Calculated properties

## Na2LuScSeS3 (space group Pm)
r2SCAN+SOC results
volume: 21.5 Å³/atom

## ordered Cs2Mo0.5W0.5O2S2 (space group C2)
DFT (LDA) results
remark: doubtful: it relaxed to a cell whose proportions differ from the given one's by over 8%
me*: 1.28 m₀

## tricalcium tungstate (space group P21/c), -1.2% biaxial strain in the (100) plane
DFT (r2SCAN) results
theoretical lowest direct bandgap: 3.861 eV

## ordered GaAlTe2.5S0.5 (space group Cm)
MACE-MPA-0+D3(BJ) (machine-learned potential) results
remark: doubtful: this method may have relaxed the cell to another structure than the given one
volume: 27.2 Å³/atom

## BAl3P3As (space group Pm)
hybrid DFT (HSE06) results
theoretical energy band gap: 1.41 eV

## Sc-Cd-Ga compound Sc2CdGa (space group Fm-3m)
DFT (r2SCAN) results
ρ_calc: 5.597 g/cm³
average nearest-neighbor distance ⟨dNN⟩: 2.971 Å
cell length a: 6.860 Å
Cd-site bond length averaged over the 8 nearest neighbours: 2.971 Å

## RhAsTe (space group P213), on the lattice of RhAsSe
DFT (PBEsol) results
remark: doubtful
direction-averaged optical dielectric constant: 22.04
long-wavelength index of refraction (isotropic average): 4.694

## hafnium tin sulfide HfSn2S6 (space group R-3)
RS-DDH results
theoretical energy band gap: 1.59 eV

## ordered TiSi0.5Ge0.5 (space group Cmmm)
WC results
remark: doubtful
⟨vF⟩: 3.147 10⁵ m/s

## InGa2Zn (space group Pmmm)
DFT (r2SCAN) results
volume: 19.3 Å³/atom

## V-Pd-Cu compound VPd3Cu2 (space group P4/mmm)
DFT (PBEsol) results
volume: 13.2 Å³/atom

## strontium tungsten sulfide SrWS4 (space group I41/a)
vdW-DF2 results
remark: without LO-TO splitting
highest phonon wavenumber at q = 0 (without LO–TO splitting): 453 cm-1

## B1 chromium monocarbide, +1.6% biaxial strain in the (110) plane
DFT (PBEsol) results
net magnetic moment μ: 0.41 μ_B/atom

## chalcopyrite magnesium silicon nitride (space group I-42d), at 20 GPa
DFT (PBEsol) results
lowest zone-centre optic mode frequency (negative when imaginary): 293.6 cm-1
direction-averaged lattice contribution to the thermal conductivity at 300 K: 56.64 W/(m K)
κph(300 K) perpendicular to the c axis: 61.35 W/(m K)
κL,c(300 K): 47.23 W/(m K)
Tr(κL)/3 at 300 K with zero isotopic mass variance: 59.33 W/(m K)
experimental value: MgSiN2 (Pna21) at ambient pressure: thermal conductivity = 23 W/(m K) (ceramic, 300 K), thermal conductivity = 21.9 W/(m K) (ceramic), thermal conductivity = 23 W/(m K) (polycrystal, 300 K)

## Nb-Ru compound NbRu2 (space group Immm)
SOGGA results
lowest zone-centre optic mode frequency (negative when imaginary): 113.4 cm-1

## zirconium platinum gallium antimonide Zr2Pt2GaSb (space group I-42d), +0.8% uniaxial strain along [110]
DD-PBE0 results
theoretical lowest direct bandgap: 1.275 eV

## tantalum niobium carbide TaNb3C3 (space group R3m)
hybrid DFT (HSE06) results
theoretical energy band gap: 0.00 eV

## sodium metaborate (space group Cmc21), -1.5% uniaxial strain along [010]
DFT (PBEsol) results
lowest zone-centre optic mode frequency (negative when imaginary): 56.45 cm-1

## Nb-W-Mo compound NbW2Mo9 (space group Immm), -1.5% biaxial strain in the (010) plane
r2SCAN+SOC results
volume: 15.6 Å³/atom

## Cd3HgZn2TeSe5 (space group Cm)
PET-OMat-S (machine-learned potential) results
GH: 17.58 GPa
isotropic Young's modulus in the Voigt–Reuss–Hill (VRH) scheme: 46.62 GPa
highest Gamma-point phonon wavenumber of the calculated cell: 196.3 cm-1
E_mix (ref. Cd3HgZn2Te6 and Cd3HgZn2Se6, both Cm): 5.578 meV atom⁻¹
νH: 0.326
longitudinal wave speed cL in a polycrystal: 3.455 km s⁻¹

## CaGeF6 (space group R-3)
HSEsol+SOC results
me*: 0.63 m₀

## rubidium lithium zinc sulfide RbLiZnS2 (space group C2/c)
DFT (r2SCAN) results
total (electronic + ionic) dielectric constant: 8.8

## ordered Cd0.25Zn0.75Se (space group Pm), on the lattice of MgZn3Se4
DFT (PBEsol) results
remark: without LO-TO splitting
highest phonon wavenumber at q = 0 (without LO–TO splitting): 233 cm-1

## cadmium scandium indium oxide Cd2Sc3InO8 (space group R-3m)
DFT (LDA) results
E_mix (ref. CdIn2O4 and CdSc2O4, both Fd-3m): 21.05 meV atom⁻¹